Simulation summary

W₃MoS₇Te, ultrathin sheet, in-plane εxx = εyy = -2.4% by revTPSS (remark: doubtful) => electron effective mass 0.75 electron masses
HfTa2WC4 (R3m) by DFT-PBEsol => volume 11.0 Å³ per atom
15R-ZnS (R3m) by DFT (r2SCAN) => calculated smallest direct gap 2.597 eV; vs observed: ZnS (F-43m): band gap 3.7 eV (295 K, optical transmission)
Zr3S (R-3c) by MACE-MPA-0 (machine-learned potential) => formation energy -0.74 eV per atom
CSi₅N₈ (#82), -1% axial strain in the [001] direction by GFN1-xTB (tight binding) => electron effective mass 0.95 electron masses
C14 Laves phase TiFe₂ by SevenNet-l3i5 (machine-learned potential) => volume 12.6 Å³ per atom; vs observed: volume 12.89 Å³/atom (diffraction)
B₆N₅P (#8) by r2SCAN+rVV10 => density of states within about 0.4 eV of the Fermi level 0.093 states/eV per atom
SnTe₂ (#186) by PBEsol+D3(BJ)+SOC (remark: doubtful) => density of states within about 0.2 eV of the Fermi level 0.476 states/eV per atom
MoSSe (P-6m2), +3.6% biaxial strain in the (0001) plane by GW (G0W0 from PBE) (remark: doubtful) => calculated band gap 0.78 eV; vs observed: MoSSe (P3m1): optical gap 1.68 eV (film, 1 layer, photoluminescence)
ZrSiTe (P4/nmm) by DFT-PBE => density of states within about 0.2 eV of the Fermi level 0.250 states/eV per atom, shear modulus (Hill average) 33.52 GPa, Young's modulus (Hill average) 77.36 GPa, elastic constant C11 170.2 GPa, elastic constant C12 32.31 GPa, elastic constant C13 17.64 GPa
Ge₉SnSi₂ (#8), +1.5% axial strain in the [010] direction by PET-OMat-S (machine-learned potential) => energy relative to the unstrained cell 1.630 meV/atom, uniaxial stress, positive in tension 1.461 GPa
AlVAs2Br2 (I-4m2) by DFT-PBE (remark: doubtful) => density of states within about 0.2 eV of the Fermi level 0.940 states/eV per atom
LuTaO₄ (#115) by WC => formation energy -3.32 eV per atom
B₃BiAsSb (#156) by DFT-PBEsol => elastic Debye temperature 438.9 K
CuV₂Se₄ (#227) by WC (remark: doubtful: it includes the strain energy of another functional's geometry) => formation energy -0.56 eV per atom
CsCl-type LiAg by DFT-PBEsol (remark: without LO-TO splitting) => highest zone-center phonon 340 cm⁻¹
K₄CuCrS₄ (#23) by DFT-PBEsol => longest distance from S to its first shell of neighbours 2.341 Å
Pt₃NiGeSi₃ (#6), pressure: 2.5 GPa by r2SCAN+SOC => calculated band gap 0.00 eV
MgZn₃O₄ (#121), (100) in-plane biaxial strain of -1.5% by DFT-PBE => calculated smallest direct gap 1.285 eV; vs observed: MgZn3O4 (alloy, P63mc): band gap 3.83 eV (film, optical absorption)
InGaPAs (#115) by DFT-PBE => lowest optical phonon at the zone centre (negative if imaginary) 52.84 cm⁻¹
HfZrTi2Si4 (Pm), -0.5% biaxial strain in the (001) plane by DFT-PBE => calculated band gap 0.00 eV
GeSiO₄ (#46), pressure: 6 GPa by DFT (r2SCAN) => calculated smallest direct gap 4.811 eV
Li3CoP2O8 (P21/m) by PBE+U => formation energy -2.48 eV per atom
Ge2SnSiO8 (P1), -1.5% biaxial strain in the (001) plane by DFT-PBEsol => lattice constant a 5.097 Å, lattice constant b 5.139 Å, lattice constant c 8.799 Å, density 3.474 g/cm³, mean distance to the nearest neighbour 1.716 Å, shortest distance from Sn to its first shell of neighbours 1.934 Å